Formula  Symmetry  Case  Method  Remark  Result  experiment
rutile MnF₂  P4₂/mnm, tetragonal  (101) facet, terminated by F over Mn, from the bulk band edges  r2SCAN+U  -  E_vac − E_VBM 6.4 eV  -
Zr3RuO  Cmcm  (021) surface, ending in half a plane of O over Zr  r²SCAN  -  surface energy 2.0 J m-2  -
monazite-type SrCrO₄  -  strontium vacancy diffusion, ion charge: 2, path: the easiest  HSE06 on a learned potential's paths  -  diffusion energy barrier 1.78 eV  -
B1 CdS  -  (111) facet, terminated by a half-occupied layer of S over Cd, from the bulk band edges  r²SCAN  -  E_vac − E_VBM 6.8 eV  CdS (P63mc): ionisation energy 7.26 eV (photoemission)
ordered Hg₀.₄Cd₀.₆Se₀.₂S₀.₈  I4̄m2, tetragonal  (1110) facet, terminated by Hg₂Cd₃SeS₄ over Hg₂Cd₃SeS₄  r2SCAN+rVV10  -  calculated electronic band gap of the surface 0.49 eV  -
ferroelectric LiNbO₃  R3c, rhombohedral  Al_Li center  DD-RSH-CAM  further charges may be stable  (+/2+) thermodynamic transition level above the valence band edge 4.96 eV; (+/2+) thermodynamic transition level below the conduction band edge 1.25 eV  -
Zr(AsO₄)F  C2/m, monoclinic  (001) facet, terminated by O over As  r²SCAN  -  surface relaxation Δz of the outer O atoms (relative to the slab center, outward positive) 0.07 Å  -
YVO₄  Cmcm, orthorhombic  F_O center, 8f site at (0, 0.26, 0.06)  r2SCAN with HSE06 band edges  further charges may be stable  number of unpaired electrons in the +1 charge state 0.00; number of unpaired electrons in the 0 charge state 1  -
ZnInGaO₄  R3m, rhombohedral  Ca_In center  DD-RSH-CAM  further charges may be stable  full width at half maximum of the emission band at 300 K for electron capture at charge 0 0.68 eV  -
Sc7CBr12  R3  neutral Sc vacancy, site 3a at 0 0 0, Sc-rich  r2SCAN+rVV10  -  defect formation enthalpy ΔH_f 0.9 eV  -
LaSc(PO4)2  P-3m1  (0001) surface, ending in half a plane of LaO2 over P  r²SCAN  -  surface relaxation Δz of the outer O atoms (relative to the slab center, outward positive) -0.05 Å; surface relaxation Δz of the outer La atoms (relative to the slab center, outward positive) -0.33 Å  -
tetragonal BaTiO₃  -  W_Ti center  r2SCAN with HSE06 band edges  further charges may be stable; By its imaginary polar vibration the perfect crystal would distort at 0 K, and these numbers are for the undistorted form  number of unpaired electrons in the +2 charge state 0.00; number of unpaired electrons in the +1 charge state 1  -